{"compound": "CuAu-ordered copper indium sulfide", "space_group": "P-4m2", "system": "-0.5% biaxial strain in the (001) plane", "method": "r²SCAN+D3(BJ)", "calculated minimum direct band gap [eV]": 0.382, "lab value": "unstrained CuInS2 (I-42d): band gap 1.53 eV (bulk)"}
{"compound": "TiMoSSe3", "space_group": "P3m1", "system": "+0.8% biaxial strain in the (0001) plane", "method": "rVV10", "minimum optical phonon frequency ω_min at the Γ point (imaginary modes negative) [cm-1]": 22.92}
{"compound": "NaCdSb", "space_group": "P4/nmm", "method": "DFT-r2SCAN", "enthalpy of formation [eV/atom]": -0.43}
{"compound": "PtTiCuAl3", "space_group": "Pmm2", "method": "PET-OMAD-S (machine-learned potential)", "shear modulus (VRH average) [GPa]": 33.56, "aggregate Young's modulus Y (VRH) [GPa]": 91.50, "Poisson's ratio from the Hill-averaged bulk and shear moduli": 0.363, "polycrystalline P-wave velocity [km s⁻¹]": 4.939, "polycrystalline transverse sound velocity [km s⁻¹]": 2.289, "Θ_D (elastic) [K]": 300.1}
{"compound": "Rh2ZnAl", "space_group": "P4/mmm", "method": "DFT-HSE06", "density of states within about 0.2 eV of the Fermi energy [states/eV per atom]": 0.239, "mean Fermi speed [10⁵ m/s]": 8.521, "shear modulus (VRH average) [GPa]": 106.4, "aggregate Young's modulus Y (VRH) [GPa]": 271.5, "elastic stiffness c11 [GPa]": 335.2, "elastic stiffness c12 [GPa]": 137.2}
{"compound": "TaCoRh", "space_group": "C2/m", "method": "DFT-r2SCAN", "unit-cell parameter a [Å]": 8.224, "lattice constant b [Å]": 3.862, "c-axis lattice parameter [Å]": 5.343, "theoretical density [g/cm3]": 13.80, "nearest-neighbor distance averaged over all atoms [Å]": 2.575, "lattice angle β of the conventional cell [deg]": 103.5}
{"compound": "ScZrAg4Ga2", "space_group": "P-6m2", "method": "MACE-MPA-0 (machine-learned potential)", "atomic volume [Å^3/atom]": 19.1}
{"compound": "GaAl2N3", "space_group": "P3m1", "system": "+2% biaxial strain in the (0001) plane", "method": "vdW-DF-cx", "calculated minimum direct band gap [eV]": 2.965, "lab value": "GaAl2N3 (alloy, P63mc): band gap 4.87 eV (film, optical transmittance and reflectance)"}
{"compound": "Ti4CN", "space_group": "I-4m2", "method": "PET-OMAD-S (machine-learned potential)", "atomic volume [Å^3/atom]": 12.7}
{"compound": "Ba3SiSe4O", "space_group": "R3m", "method": "DFT-PBEsol", "enthalpy of formation [eV/atom]": -1.82}
{"compound": "In5Ga2As7", "space_group": "I-4m2", "method": "B1WC", "calculated band-gap energy [eV]": 0.35}
{"compound": "Cu6ZnGe", "space_group": "P-6m2", "method": "DFT-PBEsol", "incompressibility [GPa]": 151}